Ag2 Ge1 O4 Sr1 (space group I222) was studied in r²SCAN, where its V/N equals 14.7 Å³ per atom.
Within r²SCAN+rVV10, Br5 Cu1 K2 Mg1 (space group Cmc21) is found to have a V/N of 27.8 Å³ per atom.
PmBr2F (space group R3m) was studied in r²SCAN+rVV10, where its V/N equals 25.2 Å³ per atom.
HfZr2Ni4Bi2Sb2 (space group I-42m) was studied in r²SCAN, where its V/N equals 20.7 Å³ per atom.
Ce4 Ge6 Mg5 (space group Cmc21) was studied in r²SCAN, where its V/N equals 24.0 Å³ per atom.
Cd2 Ho1 (space group P6/mmm) was studied in r²SCAN, where its V/N equals 23.8 Å³ per atom.
Within r²SCAN, HoFe6Ge6 (space group Cmcm) is found to have a V/N of 14.2 Å³ per atom.
F4 Ni1 Zn1 (space group C2/c) was studied in r²SCAN+U, where its V/N equals 11.0 Å³ per atom.
Within r²SCAN, Pd1 Sc5 Zn4 (space group P4/mmm) is found to have a V/N of 18.4 Å³ per atom.
Ga4 Ir3 Pd1 Sr2 (space group P-4m2) was studied in r²SCAN, where its V/N equals 19.1 Å³ per atom.
C4H14CaN2O7 (space group P-1) was studied in r²SCAN+rVV10, where its V/N equals 8.9 Å³ per atom. When it is measured, the volume is 9.30 Å³/atom (293 K, diffraction).
Within r²SCAN+rVV10, Cl6 I1 Pa1 (space group P-1) is found to have a V/N of 31.9 Å³ per atom.
Within r²SCAN, Cu2 Eu1 S4 Si1 (space group I-42m) is found to have a V/N of 19.4 Å³ per atom.
Within r²SCAN, Zr8C3ON4 (space group R-3m) is found to have a V/N of 12.4 Å³ per atom.
Within r²SCAN, C1 Ce2 Si2 Tc2 (space group C2/m) is found to have a V/N of 18.4 Å³ per atom.
In3 La3 Ni2 (space group P-62m) was studied in r²SCAN, where its V/N equals 25.1 Å³ per atom.
F12 Li3 Tl1 Zn4 (space group Im-3) was studied in r²SCAN, where its V/N equals 11.2 Å³ per atom.
Within r²SCAN+rVV10, Se5 Sr1 Y4 (space group C2/m) is found to have a V/N of 24.7 Å³ per atom.
Within r²SCAN, Ca1 Pd7 Sb2 (space group I4/mmm) is found to have a V/N of 18.4 Å³ per atom.
Ba2 Ga3 In6 (space group P-62m) was studied in r²SCAN, where its V/N equals 27.7 Å³ per atom.
Within r²SCAN, Ag2 Ba5 Zn1 (space group I4/mcm) is found to have a V/N of 41.5 Å³ per atom.
Within r²SCAN+U, Cs2ZnCoO4 (space group Fddd) is found to have a V/N of 20.8 Å³ per atom.
Ag1 Ga2 Y2 (space group C2/m) was studied in r²SCAN, where its V/N equals 22.2 Å³ per atom.
Sr3Hf2TiO9 (space group P-3m1) was studied in r²SCAN, where its V/N equals 13.2 Å³ per atom.
Within r²SCAN+rVV10, C13H9ClN2O2S (space group P-1) is found to have a V/N of 10.5 Å³ per atom.
Y3ThP4 (space group Cmmm) was studied in r²SCAN, where its V/N equals 23.5 Å³ per atom.
Within r²SCAN, Co5 Nb1 (space group F-43m) is found to have a V/N of 12.0 Å³ per atom.
I3 K5 O2 Rb2 (space group I4/mmm) was studied in r²SCAN+rVV10, where its V/N equals 33.0 Å³ per atom.
Within r²SCAN+U, Cr1 O10 Si4 Zn1 (space group P4/ncc) is found to have a V/N of 12.0 Å³ per atom.
Ag1 Hf1 Pd1 Zr1 (space group P4mm) was studied in r²SCAN, where its V/N equals 19.0 Å³ per atom.
RbCaRhCl6 (space group P312) was studied in r²SCAN+rVV10, where its V/N equals 29.8 Å³ per atom.
Br1 Cd1 Cl4 Ga1 (space group C2/m) was studied in r²SCAN+rVV10, where its V/N equals 33.9 Å³ per atom.